Calculations on HfMoCN (P3m1) with DFT-HSE06 (remark: doubtful: it includes the strain energy of another functional's geometry) yield a heat of formation of -0.44 eV per atom.
Calculations on AlCo$_{4}$Mn$_{2}$Si (R$\bar{3}$m) with DFT-HSE06 yield a theoretical band gap E$_{g}$ of 0.00 eV.
Calculations on AsBa$_{2}$GeSb (P2$_{1}$/m) with PET-OMat-S (machine-learned potential) (remark: without LO-TO splitting) yield a maximum zone-center phonon frequency (no LO-TO splitting) of 228 cm-1.
Calculations on Ag$_{2}$BeGeS$_{4}$ (I$\bar{4}$2m) with vdW-DF3-opt2 yield an average volume per atom of 19.5 Å^3/atom.
Calculations on AlPt$_{2}$ (Pmma) (+3% (001) biaxial strain) with MEAM (force field) yield a strain energy of 27.75 meV atom⁻¹ and a mean in-plane stress (negative in compression) of 10.06 GPa.
With DFT-r2SCAN, we obtain for Al$_{6}$AsN$_{2}$P$_{3}$ (P3m1) (+2% (0001) biaxial strain) a lattice parameter a of 3.709 Å, a c lattice constant of 17.78 Å, a calculated density of 2.804 g/cc, an average nearest-neighbor distance of 2.149 Å, a shortest Al nearest-neighbour distance of 1.877 Å and a first-shell Al bond distance (max.) of 2.446 Å.
Calculations on Hf$_{2}$NbO$_{8}$Ti (Cm) (uniaxial [001] strain of +2.4%) with DFT (LDA) yield a theoretical band gap E$_{g}$ of 0.00 eV.
With r2SCAN+rVV10, we obtain for H$_{8}$N$_{2}$S$_{2}$Si$_{4}$ (C2/c) a CBM effective mass of 1.17 mₑ.
With GFN1-xTB (tight binding), we obtain for Be$_{4}$Se$_{5}$Zn (I$\bar{4}$m2) a Hill shear modulus of 51.99 GPa, a modulus of elasticity (Hill average) of 127.3 GPa, a c$_{11}$ of 160.5 GPa, a c$_{12}$ of 18.98 GPa, a c$_{13}$ of 51.78 GPa and a c$_{33}$ of 128.1 GPa.
Calculations on Ru$_{2}$Si$_{4}$Ti$_{3}$V (Amm2) (uniaxial [010] strain of +1.5%) with MACE-MPA-0 (machine-learned potential) (remark: doubtful: it relaxed to a cell whose proportions differ from the given one's by over 8%) yield an average volume per atom of 14.3 Å^3/atom.
Calculations on NbO$_{3}$Rb (R3m) with DFT-r2SCAN (remark: doubtful: the cell is unstable against strain in DFT) yield a c$_{11}$ of 203.0 GPa, a c$_{12}$ of 64.49 GPa, a c$_{13}$ of 33.55 GPa, a c$_{33}$ of 205.1 GPa and a c$_{44}$ of 24.16 GPa.
Calculations on YbNiIn2 (Cmcm) (-1% uniaxial strain along [010]) with MACE-MPA-0 (machine-learned potential) yield an average volume per atom of 21.5 Å^3/atom. Measurements on unstrained YbNiIn2 (Cmcm) find a volume of 21.08 Å³/atom (diffraction).
With DFT-PBEsol, we obtain for Al$_{4}$AsNP$_{2}$ (P3m1) (same cell size and shape as Ga$_{4}$NP$_{2}$As) a theoretical band gap E$_{g}$ of 0.00 eV.
Calculations on Fe$_{4}$Si$_{3}$Ti (P4/mmm) (+2% biaxial strain in (001), no Poisson relaxation) with DFT-r2SCAN yield an average nearest-neighbor distance of 2.422 Å, a shortest Ti nearest-neighbour distance of 2.468 Å and a first-shell Ti bond distance (max.) of 2.468 Å.
Calculations on CGe$_{6}$Si$_{5}$ (P3m1) with DFT-r2SCAN yield a lattice parameter a of 3.829 Å, a c lattice constant of 18.78 Å, a calculated density of 4.096 g/cc, an average nearest-neighbor distance of 2.295 Å, a shortest C nearest-neighbour distance of 2.005 Å and a first-shell C bond distance (max.) of 2.005 Å.
With DFT-PBEsol, we obtain for Al$_{5}$Fe$_{4}$Ir (P4/mmm) (+1.6% biaxial strain in (001), no Poisson relaxation) a net magnetic moment μ of 0.26 Bohr magnetons per atom.
With SevenNet-l3i5 (machine-learned potential), we obtain for Al$_{4}$Co$_{3}$Fe (P4/mmm) an average volume per atom of 11.7 Å^3/atom.
Calculations on C$_{2}$Cl$_{4}$N$_{3}$P (Cmcm) with r2SCAN+D3(BJ) yield a lowest optical phonon frequency at Γ (imaginary shown as negative) of 36.71 cm-1.
Calculations on high-temperature cubic Ni$_{3}$Sn (under 16 GPa pressure) with optB88-vdW yield a density of states within about 0.2 eV of the Fermi energy of 0.631 states/eV per atom and a ⟨v$_{F}$⟩ of 5.115 10⁵ m/s.
With HISS, we obtain for CFeGaSc$_{2}$ (P4/mmm) a theoretical band gap E$_{g}$ of 0.00 eV.
Calculations on GeNi$_{3}$PdRu$_{2}$Si$_{2}$ (Ama2) (under 3 GPa pressure) with DFT-r2SCAN yield a theoretical band gap E$_{g}$ of 0.00 eV.
Calculations on RhCuAl4 (C2/m) with MACE-MPA-0 (machine-learned potential) yield a lowest optical phonon frequency at Γ (imaginary shown as negative) of 71.61 cm-1.
With DFT-PBEsol, we obtain for CuNb (Pm$\bar{3}$m) (same cell size and shape as CuHf) an average nearest-neighbor distance of 2.764 Å and an avg. NN distance at the Nb site (8 neighbors) of 2.764 Å.
With DFT-HSE06, we obtain for LaMnNSi (P4/nmm) (-3.6% strain along the [001] axis, no transverse cell relaxation) a theoretical band gap E$_{g}$ of 0.00 eV.